Simulation summary

Sr3Ru2O7 [I4/mmm], -3% uniaxial strain along [110] / SevenNet-0 (machine-learned potential) / volume: 13.4 Å³/atom; vs experiment: unstrained Sr3Ru2O7 (I4/mmm): volume = 12.96 Å³/atom (diffraction)
GaTe, sheet / GLLB-SC / mean electron mass: 0.31 m_e
cubic perovskite KZnF3, +2% [001] uniaxial strain / PET-OMat-S (machine-learned potential) / energy relative to the unstrained cell: 1.442 meV/atom / uniaxial stress, positive in tension: 1.618 GPa
HfZrO4 [P-4m2, No. 115], +3% [110] uniaxial strain / PBEsol (remark: without LO-TO splitting) / top optical phonon: 643 cm-1
Ru3Ge [Pm-3m] / PW91 (remark: doubtful) / net moment: 0.21 μB/atom
CoPt3Ni2 [P2/m, No. 10] / PET-OMat-S (machine-learned potential) / bulk modulus: 194 GPa
Mg4SSeTe2 [Cm] / PBEsol+D3(BJ) / mean electron mass: 0.21 m_e
InCu3S3 [R-3, No. 148] / LDA / theoretical band gap: 0.00 eV
ZnCd3S4 [P-43m, No. 215], ordered P-43m structure / PBE / volume: 24.5 Å³/atom
GaAlNAs [P3m1, No. 156] / PBE / volume: 16.6 Å³/atom
antiperovskite ZnCNi3 / PBE / volume: 10.7 Å³/atom
TiMn2NbO8 [Cmmm], on the lattice of TiV2NbO8 / r2SCAN / mean distance to the nearest neighbour: 1.939 Å / mean distance from the Mn site to its 6 nearest neighbours: 1.951 Å
BaPbSn2O6 [P4/mmm, No. 123], at 10 GPa / HSE06@PBE / theoretical smallest direct gap: 4.404 eV
rhombohedral LaFeO3 [R-3c, No. 167], ferromagnetic (0001) planes stacked antiferromagnetically / HSE03 / theoretical smallest direct gap: 3.170 eV / largest spin moment on one atom: 4.113 μB; vs experiment: LaFeO3 (Pnma): ordered moment = 4.4 μB (for Fe, 110 K, neutron powder diffraction)
pyrophanite (MnTiO3) [R-3, No. 148] / HSE06 / theoretical band gap: 3.38 eV
CdZnTe2 [P3m1, No. 156] / r2SCAN / volume: 31.9 Å³/atom
TiGeSi [C2/c, No. 15], -1.6% (001) biaxial strain / WC / density of states within about 0.2 eV of the Fermi level: 0.365 states/eV per atom
Li8VO6 [R-3, No. 148], +1.5% (0001) biaxial strain / PBEsol / net moment: 0.07 μB/atom
CsCl-type RuSi [Pm-3m, No. 221], at 6 GPa / PBE (remark: without LO-TO splitting) / top optical phonon: 244 cm-1
MnFeNiAl [F-43m] / PBE (remark: doubtful: it includes the strain energy of another functional's geometry) / energy of formation: -0.26 eV/atom
GeTa3C3Sn [R3m] / PET-OMAD-S (machine-learned potential) / shear modulus (Hill average): 45.38 GPa / Young's modulus (Hill average): 124.5 GPa / elastic constant C11: 218.4 GPa / elastic constant C12: 105.1 GPa / elastic constant C13: 131.8 GPa / elastic constant C33: 306.1 GPa
Ga2Al3N5 [I-4m2, No. 119], at 6 GPa / PBE / volume: 10.8 Å³/atom
CrI2 [P21, No. 4], +1.5% (010) biaxial strain / HSE06 / theoretical band gap: 2.32 eV
Mg3ZnSe4 [R-3m, No. 166] / PBEsol / hole mass (harmonic mean over directions): 0.552 m_e / shear modulus (Hill average): 41.07 GPa / Young's modulus (Hill average): 102.8 GPa / elastic constant C11: 124.2 GPa / elastic constant C12: 43.50 GPa